Computed values

InAu₇O₄ (indium gold oxide) [C2/m] | DFT (PBE) | B0 66 GPa
TaSi₃CGe₃ [Cm] | PET-MAD-S 1.6 (machine-learned potential) | B0 94 GPa
beta-cristobalite SiO₂ [Fd3̄m] | DFT (PBE) | B0 144 GPa; vs observed: SiO2 (amorphous, silica glass): bulk modulus = 37 GPa
Mg₄GeSiO₈ [P3m1] | DFT (PBEsol) | B0 118 GPa
Pb₂TeS [P4/mmm] | SevenNet-l3i5 (machine-learned potential) | B0 40 GPa
TiTaMoAl intermetallic [F4̄3m] | PET-OMat-S (machine-learned potential) | B0 165 GPa
Co₃Pt₂Pd₃ intermetallic [P4mm] | PET-OMat-S (machine-learned potential) | B0 171 GPa
CuPt-ordered GaAlAs₂ [R3m] | GFN1-xTB (tight binding) | B0 61 GPa
BaSrOS [R3m] | DFT (PBE) | B0 54 GPa
MnFeCo₆ intermetallic [P4/mmm] | MEAM (force field) | B0 200 GPa
alpha-MoB₂ | PET-OMat-S (machine-learned potential) | B0 281 GPa; vs observed: bulk modulus = 317 GPa (powder, synchrotron XRD in a diamond anvil cell to 32.1 GPa)
Cd₄CCl₄ [I4/mmm] | PET-OMAD-S (machine-learned potential) | B0 71 GPa